First-principles data

A15 V3Ge in Pm-3n | vdW-DF2 | spin magnetic moment of V 0.00 μ_B
orthorhombic YAu3 in Pmmn | vdW-DF2 | E_f -0.82 eV/atom
Li2B4O7 in I41cd | PET-OMATPES (a learned potential that was trained on r2SCAN), at its own relaxed structure and not DFT's | E_f -2.58 eV/atom [expt.: formation enthalpy = -803.6 kcal/mol (polycrystal, 298 K, solution calorimetry)]
orthorhombic Ga2SnGeS6 in Fdd2, geometry: r2SCAN-rVV10 | G0W0 from r2SCAN | calculated band gap 2.56 eV
TlAsSe2 in P21/c | optB86b-vdW | volume 27.4 Å³/atom [expt.: volume = 27.29 Å³/atom (293 K, diffraction)]
chalcopyrite CuGaS2 | r2SCAN+D4 | orientation-averaged shear modulus G 39.5 GPa | isotropic Young's modulus 103 GPa | aggregate Poisson's ratio 0.307 | elastic constant C11 121 GPa | elastic constant C12 71.9 GPa | elastic constant C13 73.5 GPa
tolbachite (CuCl2) in C2/m | r2SCANh (remark: in its own antiferromagnetic order) | net magnetic moment μ 0.00 μB/atom
trigonal EuZn2P2 in P-3m1 | HSE06+D3 | net magnetic moment μ 1.40 μB/atom [expt.: saturation moment per atom = 1.4 μB (trigonal anti-La2O3 (CaAl2Si2) type, single crystal, in a saturating field, magnetisation versus field)]
tetragonal Tl4CdI6 in P4/mnc, geometry: r2SCAN-rVV10 | PBE0 | calculated band gap 3.23 eV [expt.: band gap = 2.8 eV (direct)]
monoclinic FeTe2O5Br in P21/c | PBE+U | longitudinal sound speed 3.12 km/s | vT 1.72 km/s | θ_Debye 210 K
LiBaB9O15 in R-3c | BLYP | length of lattice vector a 11.264 Å | unit cell dimension c 17.299 Å [expt.: a = 10.964, c = 17.033 Å (293 K, diffraction)]
D03 Fe3Ga | BEEF-vdW | length of lattice vector a 5.815 Å [expt.: a = 5.812 Å]